{"formula": "Mg₃Al₂O₆", "sg": "C2/m, No. 12", "xc": "r²SCAN", "theoretical bandgap energy [eV]": 5.98}
{"formula": "K5BiMoO4", "sg": "P-42m", "xc": "r²SCAN", "theoretical bandgap energy [eV]": 0.27}
{"formula": "Cd₂SiO₄", "sg": "Fddd, No. 70", "xc": "DD-RSH-CAM with spin-orbit coupling", "theoretical bandgap energy [eV]": 4.68}
{"formula": "Sr₃SnSe₄", "sg": "R3m, No. 160", "xc": "DD-r²SCANH with spin-orbit coupling", "theoretical bandgap energy [eV]": 1.40}
{"formula": "CuGa₂Se₃I", "sg": "Cm, No. 8", "xc": "r²SCAN+rVV10", "theoretical bandgap energy [eV]": 0.84}
{"formula": "KAgO", "sg": "Cmme, No. 67", "xc": "r²SCAN+rVV10", "theoretical bandgap energy [eV]": 1.77}
{"formula": "CsCrCl₃", "sg": "Pm-3m, No. 221", "xc": "HSE", "theoretical bandgap energy [eV]": 0.00}
{"formula": "Sb₃AsO₆", "sg": "P2₁, No. 4", "xc": "HSE", "theoretical bandgap energy [eV]": 4.21}
{"formula": "In₃I₂Br", "sg": "P-3m1, No. 164", "xc": "DD-r²SCANH with spin-orbit coupling", "theoretical bandgap energy [eV]": 1.73}
{"formula": "Cs₁₄Zr₇AsF₃₉", "sg": "P3, No. 143", "xc": "PBE0", "theoretical bandgap energy [eV]": 3.03}
{"formula": "TlBiSe₂", "sg": "Amm2, No. 38", "xc": "GGA-PBE", "theoretical bandgap energy [eV]": 0.21}
{"formula": "RbSmSe₂", "sg": "R-3m, No. 166", "xc": "DD-RSH-CAM", "remark": "4f levels left out", "theoretical bandgap energy [eV]": 3.26}
{"formula": "CoSbS", "sg": "P213", "xc": "HSE", "theoretical bandgap energy [eV]": 1.40, "observed": "CoSbS (Pbca): band gap = 0.69 eV (undoped, from high-temperature resistivity, Arrhenius fit of resistivity)"}
{"formula": "LiI·H2O", "sg": "Pmma", "xc": "HSE", "theoretical bandgap energy [eV]": 4.78}
{"formula": "CoRuBe₂", "sg": "Fm-3m, No. 225", "xc": "r²SCAN", "theoretical bandgap energy [eV]": 0.00}
{"formula": "RbSr2Ta3O10", "sg": "P4/mmm", "xc": "HSE", "theoretical bandgap energy [eV]": 3.60}
{"formula": "NaLi₂AuS₂", "sg": "Ibam, No. 72", "xc": "HSE", "theoretical bandgap energy [eV]": 3.37}
{"formula": "CaPt₃Au₂", "sg": "P6/mmm, No. 191", "xc": "r²SCAN", "theoretical bandgap energy [eV]": 0.00}
{"formula": "Ag₂GeS₃", "sg": "Cmc2₁, No. 36", "xc": "HSE", "theoretical bandgap energy [eV]": 1.64, "observed": "band gap = 2.04 eV (powder, UV-vis diffuse reflectance)"}
{"formula": "CuGaTe₂", "sg": "P-4m2, No. 115", "xc": "HSE", "theoretical bandgap energy [eV]": 0.66, "observed": "CuGaTe2 (I-42d): band gap = 1.2 eV"}
{"formula": "RbMoO₃F", "sg": "Cm, No. 8", "case": "start: r²SCAN", "xc": "GW (G0W0@r²SCAN)", "theoretical bandgap energy [eV]": 4.06}
{"formula": "SrMgGe", "sg": "Pnma, No. 62", "xc": "HSE", "theoretical bandgap energy [eV]": 0.40}
{"formula": "BaMgSn", "sg": "P4/nmm", "xc": "HSE", "theoretical bandgap energy [eV]": 0.00}
{"formula": "LiScS₂", "sg": "P-3m1, No. 164", "xc": "r²SCAN", "theoretical bandgap energy [eV]": 1.75}
{"formula": "Na₂TiO₃", "sg": "C2/m, No. 12", "xc": "HSE", "theoretical bandgap energy [eV]": 4.99}
{"formula": "RbCaRhH6", "sg": "F-43m", "xc": "HSE", "theoretical bandgap energy [eV]": 4.25}
{"formula": "Hg₂BO₃", "sg": "C2, No. 5", "xc": "r²SCAN+rVV10", "theoretical bandgap energy [eV]": 2.54}
{"formula": "KIn4Cl5", "sg": "I-4", "xc": "HSE", "theoretical bandgap energy [eV]": 2.69}
{"formula": "Sb2O3", "sg": "Pccn", "xc": "HSE", "theoretical bandgap energy [eV]": 2.91, "observed": "band gap = 3.32 eV (powder, UV-Vis diffuse reflectance)"}
{"formula": "ScFeIr₆", "sg": "Fm-3m, No. 225", "xc": "r²SCAN", "theoretical bandgap energy [eV]": 0.00}
{"formula": "Mo₂CF₂", "sg": "P-3m1, No. 164", "xc": "HSE", "theoretical bandgap energy [eV]": 0.82}
{"formula": "CuHg₃Te₂I₃", "sg": "P1, No. 1", "xc": "HSE", "theoretical bandgap energy [eV]": 1.59}